Compound  Space group  Functional  Optical refractive index  Optical birefringence  experiment
orthorhombic lithium pertechnetate  Cmcm, no. 63  r2SCAN, of the electrons alone  1.755  0.020  -
Zr2TiGeO8  I-4  r2SCAN, of the electrons alone, at long wavelengths  2.248  0.131  -
orthorhombic lithium copper oxide Li3CuO2  Ibam, no. 72  r2SCAN, of the electrons alone  2.020  0.264  -
orthorhombic sodium nickel phosphide Na2NiP2  Cmcm, no. 63  r2SCAN, of the electrons alone, at long wavelengths  3.737  2.163  -
alpha-bismuth tetratitanate  -  HSE06, of the electrons alone, at long wavelengths  2.319  0.106  -
orthorhombic barium scandium fluoride Ba2ScF7  Immm, no. 71  r2SCAN, of the electrons alone, at long wavelengths  1.615  0.018  -
Cs5AgCl4  R-3m  r2SCAN, of the electrons alone, at long wavelengths  1.675  0.093  -
cubic perovskite lithium barium fluoride  -  r2SCAN, of the electrons alone  1.582  0.000  refractive index = 1.544 (powder, at 589 nm, grain immersion)
Sc3Ga5O12  Ia-3d  r2SCAN, of the electrons alone, at long wavelengths  2.046  0.000  -
cubic thallium hafnium fluoride Tl2HfF6  F-43m, no. 216  r2SCAN, of the electrons alone, at long wavelengths  1.552  0.000  -
orthorhombic Li2HF  Pmc2_1, no. 26  r2SCAN, of the electrons alone, at long wavelengths  1.510  0.028  -
rhombohedral lead metastannate  R3c, no. 161  PBEsol, of the electrons alone  2.484  0.055  -
rhombohedral lanthanum actinium gallium oxide LaAcGa2O6  R32, no. 155  r2SCAN, of the electrons alone, at long wavelengths  2.141  0.031  -
orthorhombic LaB2N3  Cmc2_1, no. 36  r2SCAN, of the electrons alone, at long wavelengths  2.375  0.157  -
tetragonal cesium gallium oxide CsGaO2  I-42d, no. 122  r2SCAN, of the electrons alone, at long wavelengths  1.825  0.018  -
monoclinic K3BC2N2  Cm, no. 8  r2SCAN, of the electrons alone, at long wavelengths  1.789  0.341  -
hexagonal barium carbonate  P6_3mc, no. 186  r2SCAN, of the electrons alone, at long wavelengths  1.652  0.159  BaCO3 (Pnma): refractive index = 1.6 (pigment); BaCO3 (witherite, Pnma): size of the birefringence = 0.148 (at 589 nm, gamma minus alpha)
PrScO3  Pnma  r2SCAN, of the electrons alone, at long wavelengths  2.136  0.053  PrScO3 (Pnma): refractive index = 2.15 (film, at 400 nm, ellipsometry)
monoclinic lithium zinc selenide Li2ZnSe2  P2/m, no. 10  r2SCAN, of the electrons alone  2.311  0.088  -
cubic magnesium hexafluorozirconate  Fm-3m, no. 225  r2SCAN, of the electrons alone, at long wavelengths  1.400  0.000  -
triclinic barium gallium tin selenide BaGa2SnSe6  P1, no. 1  r2SCAN, of the electrons alone, at long wavelengths  2.535  0.152  -
cubic potassium barium cobalt hydride KBaCoH6  F-43m, no. 216  r2SCAN, of the electrons alone, at long wavelengths  1.834  0.000  -
BiInSe3  R3m  r2SCAN, of the electrons alone, at long wavelengths  3.304  0.734  -
cubic cesium protactinium oxide CsPaO3  Pm-3m, no. 221  r2SCAN, of the electrons alone, at long wavelengths  2.140  0.000  -
NaTl2BiF6  Fm-3m  r2SCAN, of the electrons alone, at long wavelengths  1.720  0.000  -
trigonal potassium hexafluoroplumbate  P-3m1, no. 164  r2SCAN, of the electrons alone, at long wavelengths  1.491  0.028  -
Ba3ZnNb2O9  P-3m1  r2SCAN, of the electrons alone, at long wavelengths  2.174  0.025  -
tetragonal Ba2ScO3F  I4mm, no. 107  r2SCAN, of the electrons alone, at long wavelengths  1.917  0.042  -
orthorhombic indium zirconium tantalum nitride InZrTaN4  Ima2, no. 46  r2SCAN, of the electrons alone, at long wavelengths  2.913  0.093  -
tetragonal zirconium dioxide  P4_2/nmc, no. 137  r2SCAN, of the electrons alone, at long wavelengths  2.252  0.132  ZrO2 (phase not stated): size of the birefringence = 0.07; ZrO2 (tetragonal, P42/nmc): refractive index = 2.05 (film, visible region, approximate)
defect chalcopyrite mercury thiogallate  -  r2SCAN, of the electrons alone, at long wavelengths  2.464  0.064  refractive index = 2.5549 (at 600.9 nm, along c, 298 K), size of the birefringence = 0.06 (defect chalcopyrite, approximate)
monoclinic calcium carbonate  P2_1, no. 4  r2SCAN, of the electrons alone, at long wavelengths  1.638  0.179  CaCO3 (calcite): refractive index = 1.658 (at 589 nm, one index of a birefringent crystal); CaCO3 (calcite, R-3c): size of the birefringence = 0.17 (single crystal, visible light)